{"formula": "hexagonal GaTaC₂", "sg": "P6₃mc", "xc": "SevenNet-l3i5 (machine-learned potential)", "modulus of rigidity (Hill average) [GPa]": 59.15, "Young's modulus (Voigt–Reuss–Hill average) [GPa]": 164.2, "elastic constant C11 [GPa]": 358.1, "elastic constant C12 [GPa]": 234.7, "elastic constant C13 [GPa]": 199.6, "elastic constant C33 [GPa]": 262.5}
{"formula": "TlAsO4", "sg": "I-4", "xc": "HSE06@PBE", "calculated smallest direct gap [eV]": 3.520}
{"formula": "hexagonal CoCu₃", "sg": "P6̄m2", "xc": "LDA", "N(E) within ~0.2 eV of E_F [states/eV per atom]": 0.741, "average electron speed at the Fermi level [10⁵ m/s]": 3.899, "spin polarization near E_F [%]": -52.11, "maximum local spin moment [μ_B]": 1.470}
{"formula": "FeIrP", "sg": "Amm2", "xc": "PET-OMat-S (machine-learned potential)", "cell volume per atom [A^3/atom]": 12.8}
{"formula": "CsSnBrI₂ perovskite", "sg": "P4/mmm", "case": "+1.5% biaxial (001) strain at constant perpendicular cell length", "xc": "PBEsol", "calculated smallest direct gap [eV]": 0.228, "expt.": "CsSnBrI2 (alloy, Pm-3m): band gap 1.37 eV (film, optical absorption onset)"}
{"formula": "YIn3N4", "sg": "Cmmm", "xc": "RPBE", "remark": "doubtful: it includes the strain energy of another functional's geometry", "formation energy from the elements [eV/atom]": -0.03}
{"formula": "TaNb2V2N5", "sg": "R3m", "xc": "PET-OMAD-S (machine-learned potential)", "incompressibility [GPa]": 297}
{"formula": "CaZrGa2Si2", "sg": "Imm2", "xc": "PET-OMat-S (machine-learned potential)", "minimum optical phonon frequency ω_min at the Γ point (imaginary modes negative) [1/cm]": -28.33}